Crystal & Symmetry & System & experiment & Functional & Remark & Calculated band gap [eV] \\
\hline
rhombohedral BaO$_{3}$Ti & - & - & BaO3Ti (P4mm): band gap 3.1 eV (powder, diffuse reflectance) & WC & - & 2.47 \\
MgZn2-type KNa$_{2}$ & - & - & - & rev-vdW-DF2 & - & 0.00 \\
LiC2HO2 & P-1 & +3% uniaxial strain along [100], other dimensions held & - & HSE06 hybrid DFT & doubtful: the step to a band edge, which was taken from another method's bands, may not hold here & 4.65 \\
InV$_{2}$ & I4/mmm & +1.5% uniaxial strain along [001] & - & r²SCAN+rVV10 & - & 0.00 \\
Mg$_{3}$SnTe$_{4}$ & I$\bar{4}$2m & - & - & B1WC & - & 1.56 \\
RuTi$_{2}$V$_{2}$ & R$\bar{3}$m & - & - & HSE06 hybrid DFT & - & 0.00 \\
Li2Ba2ZrS5 & C2/m & +1% biaxial strain in the (001) plane, other dimensions held & - & HSE06 hybrid DFT & - & 1.94 \\
HgMgS$_{2}$ & P3m1 & +2.25% uniaxial strain along [1-100] & - & DFT (PBEsol) & - & 0.49 \\
CsAgCl2 & R-3m & - & CsAgCl2 (Cmcm): optical gap 4.38 eV (powder, indirect, microcrystals grown with NaCl additive (Na/Ag = 0.5), Tauc plot) & SCAN0 & - & 6.00 \\
Ag$_{2}$BaSe$_{2}$ & I4/mmm & - & - & HSE06 hybrid DFT & - & 1.51 \\
CdMg$_{2}$Te$_{4}$Zn & I$\bar{4}$2m & - & - & r²SCAN+rVV10 & - & 2.03 \\
Ga5Al3N7Sb & P3m1 & - & - & mBEEF & - & 0.00 \\
rock-salt SrS & Fm-3m & - & band gap 4.1 eV & PBE0-1/3 & - & 4.65 \\
WOCl4 & I4 & -1% biaxial strain in the (001) plane & - & r²SCAN+rVV10 & - & 2.11 \\
TiTaMg2 & P4/mmm & on the lattice of TiTaIn2 & - & r²SCAN+rVV10 & - & 0.00 \\
Bi$_{2}$Cs$_{2}$O$_{5}$ & P1 & -0.75% uniaxial strain along [100] & - & AM05 & - & 1.44 \\
HfMoP & P$\bar{6}$2m & on the lattice of HfTiP & - & DFT-LDA & - & 0.00 \\
CoSiTi & P$\bar{6}$2m & +2.4% uniaxial strain along [11-20] & - & HSE06 hybrid DFT & - & 0.00 \\
wurtzite BeS & - & -1% biaxial strain in the (0001) plane & unstrained BeS (F-43m): band gap 5.5 eV & HSE06 hybrid DFT & - & 4.54 \\
MnNa$_{2}$S$_{4}$Sn & I$\bar{4}$ & - & NaSn0.5Mn0.5S2 (alloy, trigonal, R-3m): band gap 0.7 eV & GW (G0W0 from r²SCAN) & - & 2.77 \\
CaP$_{2}$Zn$_{2}$ & P$\bar{3}$m1 & +3% uniaxial strain along [11-20] & - & DFT (PBEsol) & - & 0.38 \\
Si$_{3}$Sn & P$\bar{4}$m2 & - & - & HSE06 hybrid DFT & - & 0.77 \\
Ag$_{2}$Sc$_{3}$Zn & P4/mmm & - & - & DFT-LDA & - & 0.00 \\
AgGaHg$_{2}$S$_{4}$ & I$\bar{4}$2m & +2% biaxial strain in the (001) plane, other dimensions held & - & HSE06 hybrid DFT & - & 1.09 \\